Ce3Pd20Ge6 (Fm-3m): theory against experiment

### Volume
| source | value | notes |
|---|---|---|
| DFT (r2SCAN) | 16.8 Å³/atom | calculated |
| measured | 16.62 Å³/atom | diffraction |